NbCrMo6 (P4/mmm, No. 123) by PET-OMat-S (machine-learned potential) → shear modulus (Hill average) 97.97 GPa, Young's modulus (Hill average) 257.8 GPa, elastic constant C11 357.0 GPa, elastic constant C12 193.4 GPa, elastic constant C13 149.2 GPa, elastic constant C33 403.4 GPa
CrZn (P4/nmm, No. 129), spins up-up-down-down by DFT (LDA) → magnetic moment 0.0 μB per atom
PtAuIn3 (P2/m, No. 10) by BLYP → density of states within about 0.2 eV of the Fermi level 0.313 states/eV per atom
A-type plutonium sesquioxide, +2.4% uniaxial strain along [11-20] by DFT-PBEsol → largest spin moment on one atom 4.185 μB, energy relative to the unstrained cell 2.723 meV/atom, uniaxial stress, positive in tension 2.571 GPa; vs measured: Pu2O3 (P-3m1): ordered moment = 0.6 μB (for Pu, below 19 K, by neutron diffraction, on a polycrystal)